Computed values

BeTe2Zn (Pmn21, No. 31) (-2.4% uniaxial deformation along [001]) was studied in r2SCAN, where its average volume per atom equals 25.3 Å3/atom. Au7V (Fm-3m, No. 225) was studied in HISS, where its calculated band gap equals 0.00 eV. Within r2SCAN, GeSe2 (I-42d, No. 122) (under biaxial strain of -1.5% in the (110) plane) is found to have a strain energy per atom of 1.559 meV/atom and a ⟨σ∥⟩ (tension positive) of -0.594 GPa. Within PBEsol, Mg2S4Si (I-42m, No. 121) is found to have an average volume per atom of 23.0 Å3/atom. Within r2SCAN, Br6KSn2Tl (R3, No. 146) (remark: doubtful: it relaxed to a cell whose proportions differ from the given one's by over 8%) is found to have an average high-frequency dielectric constant of 3.981 and a direction-averaged n(0) of 1.995. Within PET-MAD-S 1.6+D3(BJ) (machine-learned potential), HfS2 (Pnma, No. 62) is found to have an average volume per atom of 17.3 Å3/atom. CaCs2Se2 (Ibam, No. 72) was studied in r2SCAN, where its lowest zone-center optical phonon frequency (negative if imaginary) equals 29.93 1/cm, its average high-frequency dielectric constant equals 3.450 and its direction-averaged n(0) equals 1.857. Hf2Nb3Pd3Ti3Zr (Cmm2, No. 35) was studied in r2SCAN, where its E_f equals -0.33 eV/atom. BrCl3HgK2 (Cm, No. 8) was studied in PBEsol, where its Debye temperature (elastic) equals 154.9 K. monoclinic HfO2 (P21/c) (+2% biaxial strain in the (010) plane, other dimensions held) was studied in LDA, where its calculated Eg^dir equals 3.953 eV. In the lab, unstrained HfO2 (monoclinic, P21/c) shows a smallest direct gap of 5.61 eV (powder, 300 K, diffuse reflectance). Within LDA, CsH5Na4 (C2/m, No. 12) is found to have an average electron effective mass of 0.70 m_0. Within PBEsol, AuNSr2 (R-3m, No. 166) is found to have an incompressibility of 49 GPa. Within PBEsol, AgAl9NbW (Fmm2, No. 42) is found to have a lowest zone-center optical phonon frequency (negative if imaginary) of -51.94 1/cm. Within MACE-MPA-0 (machine-learned potential), C2CuSnZr4 (P-6m2, No. 187) is found to have an average volume per atom of 17.1 Å3/atom. Within PBEsol, NbTa (Fd-3m, No. 227) is found to have an average volume per atom of 17.6 Å3/atom. Within r2SCAN, In2C3N6 (R32) is found to have an average electron effective mass of 1.24 m_0.